At the DFT-PBE level, scandium tantalum iridium boride (ScTaIr₆B) [F-43m] shows a density of 17.77 g/cm³, a mean distance to the nearest neighbour of 2.248 Å, a lattice constant a of 8.038 Å and a mean distance from the Ta site to its 12 nearest neighbours of 2.843 Å. According to DFT-PBEsol, SiC [I-4m2] has a density of states within about 0.2 eV of the Fermi level of 0.216 states/eV per atom. At the DFT-PBE level, hafnium cobalt boride (HfCo₃B₂) [P6/mmm] shows a volume of 10 Å³ per atom. In experiments on it, the volume is 10.27 Å³/atom (diffraction). According to DFT (LDA), TiCo₂Al intermetallic [P4/mmm] (under uniaxial strain of -0.8% in the [001] direction) has a density of states within about 0.2 eV of the Fermi level of 0.625 states/eV per atom, a mean Fermi velocity of 3.039 10⁵ m/s, an energy relative to the unstrained cell of 0.282 meV/atom and a uniaxial stress, positive in tension of -2.047 GPa. According to DFT (LDA), AlB₅N₄Sb₂ [P3m1] has a density of states within about 0.4 eV of the Fermi level of 0.369 states/eV per atom. At the GFN1-xTB (tight binding) level, an ultrathin sheet of TiSSe shows a mean in-plane Young's modulus of the sheet of 41.62 N/m. According to DFT-r2SCAN, barium calcium hafnium oxide (BaCaHf₂O₆) [I-42m] has a density of 7.683 g/cm³, a mean distance to the nearest neighbour of 2.185 Å, a lattice constant a of 5.731 Å, a lattice constant c of 8.296 Å and a mean distance from the Ba site to its 8 nearest neighbours of 2.808 Å. At the PW91 level, lithium tantalum niobium oxide (Li₂TaNbO₆) [P4/m] (remark: doubtful) shows a hole mass (harmonic mean over directions) of 1.862 m_e. According to DFT-PBE, tungsten vanadium oxide (WV₃O₈) [Cmmm] has a volume of 10 Å³ per atom. At the DFT-PBEsol level, indium gallium antimonide (In₂Ga₃Sb₅) [R3m] shows a density of states within about 0.2 eV of the Fermi level of 0.036 states/eV per atom. At the DFT-PBEsol level, Mn₃FeNi₄ intermetallic [P4/mmm] (under biaxial strain of +1% in the (001) plane) shows a density of states within about 0.2 eV of the Fermi level of 0.788 states/eV per atom, a spin polarisation near the Fermi level of -55.44 %, a largest spin moment on one atom of 3.423 μB, an energy relative to the unstrained cell of 0.558 meV/atom and a mean in-plane stress, positive in tension of 0.643 GPa. According to MACE-MPA-0+D3(BJ) (machine-learned potential), strontium aluminum tin oxide (SrAl₂SnO₆) [I-42m] has an energy of formation of -2.7 eV per atom. According to DFT-r2SCAN, CsKHCl [P4mm] (under uniaxial strain of +1.2% in the [001] direction) has a mean electron mass of 0.93 electron masses. According to DFT-PBEsol, strontium titanium tin oxide (Sr₂TiSnO₆) [Pmm2] (pressurized to 2.5 GPa) (remark: doubtful) has a mean electron mass of 0.97 electron masses. At the DFT-PBE level, AlBN2 [P3m1] shows a static permittivity of 11. At the HSE06@PBE level, cadmium selenide (CdSe) [F-43m] (cell parameters taken from CdS) shows a calculated band gap of 1.7 eV. In the lab, unstrained CdSe (zincblende, F-43m) shows a band gap of 1.7 eV (300 K). According to PBE+U, chromium cobalt vanadium oxide (Cr₂CoV₆O₁₈) [P-1] has an energy of formation of -2.3 eV per atom. According to DFT-PBEsol, sodium zinc bromide (Na₂ZnBr₄) [Pnma] (under biaxial strain of -0.75% in the (001) plane) has a volume of 29 Å³ per atom. When unstrained Na2ZnBr4 (Pnma) is measured, the volume is 29.81 Å³/atom (diffraction). According to rev-vdW-DF2, InB4Sb5 [R3m] (remark: doubtful) has a density of states within about 0.2 eV of the Fermi level of 0.253 states/eV per atom. According to DFT-PBE, a sheet of ScCl3 has an ionization potential of 8.2 eV. According to RPBE, gallium arsenide (GaAs) has an energy of formation of -0.4 eV per atom. As measured, it has a formation enthalpy of -17 kcal/mol (298 K). According to SevenNet-l3i5 (machine-learned potential), SnGeN₂ [Ima2] (under biaxial strain of +1.5% in the (001) plane) has an energy relative to the unstrained cell of 3.706 meV/atom and a mean in-plane stress, positive in tension of 2.634 GPa. At the DFT-r2SCAN level, In₃Al₄P₃As₄ [R3m] (remark: doubtful) shows a mean electron mass of 0.37 electron masses. At the DFT-PBEsol level, M'-LuTaO₄ [P2/c] (under biaxial strain of +3% in the (001) plane) shows a volume of 12 Å³ per atom. In experiments on unstrained LuTaO4 (P2/c), the volume is 11.92 Å³/atom (diffraction). According to DFT-PBEsol, MgTe [Fm-3m] (remark: without LO-TO splitting) has a top optical phonon of 157 cm⁻¹. As measured, MgTe (phase not stated) has a zone-centre TO phonon of 235 cm⁻¹ (300 K, Raman spectroscopy). At the revPBE level, hafnium titanium niobium nitride (HfTiNbN₃) [I4mm] (under biaxial strain of +3% in the (110) plane) shows a calculated band gap of 0.0 eV. At the PET-OMat-S (machine-learned potential) level, LaVO₂S [P4/mmm] (pressurized to 8 GPa) shows a volume of 15 Å³ per atom. According to DFT (LDA), MgBi2TiO6 [R3] has a volume of 12 Å³ per atom. According to DFT-PBE, Al7CCl12 [R-3] (at 8 GPa) has a volume of 18 Å³ per atom. According to PET-OMat-S (machine-learned potential), Cd₂SSe [P3m1] has a bulk modulus of 49 GPa. At the DFT-PBE level, magnesium tin oxide (Mg₂Sn₃O₈) [P6₃mc] shows a mean electron mass of 0.28 electron masses. According to DFT-PBEsol, SrFeSiO₂ [P4/mmm] has a density of 4.711 g/cm³, a mean distance to the nearest neighbour of 2.231 Å, a lattice constant a of 4.076 Å, a lattice constant c of 4.318 Å and a mean distance from the Si site to its 2 nearest neighbours of 2.159 Å.